Compound  Symmetry  Case  Functional  Remark  Result  measured
TiRuGe2O8  Imm2  -  DFT-r2SCAN  -  direction-averaged hole mass m<sub>h</sub> (harmonic mean) 1.766 m_0; largest local spin magnetic moment μ<sub>spin</sub> 1.481 Bohr magnetons  -
MoPO5  P4/n  -  DFT-r2SCAN  -  lattice parameter a 6.207 Å; unit cell dimension c 4.233 Å; D<sub>calc</sub> 4.214 g/cc; mean distance to the closest neighbouring atom 1.573 Å; average Mo nearest-neighbor distance 1.685 Å  a = 6.204, c = 4.3 Å (tetragonal, single crystal, single-crystal x-ray diffraction), density = 4.06 g/cm³ (single crystal, directly measured density)
Zn4SnSiO8  F-43m  N substituting for O (1-fold site), 1 in 32  r2SCAN+rVV10  -  total spin magnetic moment of the cell 1 Bohr magnetons; largest local spin magnetic moment μ<sub>spin</sub> 0.393 Bohr magnetons  -
ordered Cd<sub>0.5</sub>Zn<sub>0.5</sub>Te(11-20) slab  P3m1, trigonal  4.5 Å film  DFT-HSE06  -  computed band gap 3.20 eV  -
K<sub>2</sub>PdCl<sub>6</sub> (potassium palladium chloride)  Fm-3m, cubic  S<sub>Cl</sub> defect, 16.7% S  DFT-PBE  -  d<sub>avg</sub> (doped site to nearest atom) 2.297 Å; ΔV/V (per-atom volumes) -1.261 %  -
tetragonal LaOCl(1 0 0) slab  P4/nmm, tetragonal  6.2 Å film  PBE+D3(BJ)  -  CBM depth below vacuum 1.63 eV  -
Ni<sub>3</sub>Pd<sub>5</sub>Ag<sub>2</sub>Cu<sub>2</sub>In<sub>4</sub>  Cm, monoclinic  -  DFT-PBEsol  -  enthalpy of formation -0.22 eV atom⁻¹  -
ordered In<sub>0.5</sub>Ga<sub>0.5</sub>Se<sub>0.75</sub>Te<sub>0.25</sub>  -  sheet  DFT-PBEsol  doubtful  valence band maximum below the vacuum level 5.30 eV  -
rock-salt ZrN  -  -  WC  -  incompressibility 269 GPa  bulk modulus = 216 GPa (single crystal, from measured single-crystal elastic constants)
anatase-type ZrO<sub>2</sub>(0 0 1) slab  I4<sub>1</sub>/amd, tetragonal  10.7 Å film  optB88-vdW  -  computed band gap 3.01 eV  bulk ZrO2 (phase not stated): band gap = 5.8 eV (indirect)
Ce<sub>3</sub>ZrO<sub>8</sub> (cerium zirconium oxide)  Pm-3m, cubic  -  DFT-PBE  -  enthalpy of formation -3.42 eV atom⁻¹  -
LaIrSi<sub>3</sub> (lanthanum iridium silicide)  I4mm, tetragonal  neutral V<sub>La</sub> defect, 25-atom cell  DFT-PBEsol  -  density of states N(E) averaged over approximately E<sub>F</sub> ± 0.4 eV 0.330 states/eV per atom  -
alpha-ThSi2-type LaSi2  I41/amd  In substituting for Si, 1 in 20  r2SCAN+SOC  -  density of states N(E) averaged over approximately E<sub>F</sub> ± 0.4 eV 0.439 states/eV per atom  -
Ti<sub>2</sub>ZrCN<sub>2</sub>(1 1 0) slab  I4mm, tetragonal  8.7 Å film  DFT (LDA)  -  density of states N(E) averaged over approximately E<sub>F</sub> ± 0.2 eV 0.270 states/eV per atom  -
CuSnO<sub>2</sub> (copper tin oxide)  P4mm, tetragonal  sheet, 4 layers  rev-vdW-DF2  doubtful  cleavage energy E<sub>cl</sub> 0.37 J/m^2  -
B3N2P  P3m1  (11-20) surface, 5.5 Å film  DFT-PBEsol  -  CBM depth below vacuum 4.21 eV  -
LaSiGeNbO<sub>8</sub>  I-4m2, tetragonal  -  HSEsol  -  computed band gap 4.00 eV  -
L12 CeAl<sub>3</sub>  -  -  PET-OMat-S (machine-learned potential)  -  enthalpy of formation -0.35 eV atom⁻¹  -
IrPtO<sub>4</sub> (iridium platinum oxide)  Cmmm, orthorhombic  (0 1 0) slab, 9.7 Å film  MACE-MPA-0 (machine-learned potential)  -  surface energy per unit area 1.15 J/m^2  -
Sr<sub>2</sub>SnBiP<sub>2</sub> (strontium tin bismuth phosphide)  P4mm, tetragonal  (1 1 0) slab, 12.6 Å film  DFT-r2SCAN  -  surface energy per unit area 0.40 J/m^2  -
intermetallic AgPd<sub>2</sub>AuSn<sub>2</sub>(10-10) slab  P-3m1, trigonal  8.0 Å film  DFT-PBEsol  doubtful: the cells may differ in a second way, such as a distortion that only some of them made, so their differences needn't come from the stated change  surface energy per unit area 0.78 J/m^2  -
Mn6Ni16Ge7  Fm-3m  Si substituting for Ge (site 1 of 2), 1 in 7  DFT-PBEsol  -  lattice parameter a 11.14 Å; avg. dopant–NN distance (8 neighbors) 2.247 Å; ΔV/V (per-atom volumes) -0.957 %  -
HfZrN (hafnium zirconium nitride)  Pmn2<sub>1</sub>, orthorhombic  -  DFT-r2SCAN  -  lattice parameter a 3.268 Å; unit-cell edge length b 5.465 Å; unit cell dimension c 5.284 Å  -
ordered Ga<sub>0.8</sub>Al<sub>0.2</sub>As<sub>0.8</sub>Sb<sub>0.2</sub>(0 1 0) slab  Cm, monoclinic  6.1 Å film  DFT-PBEsol  -  surface energy per unit area 0.71 J/m^2  -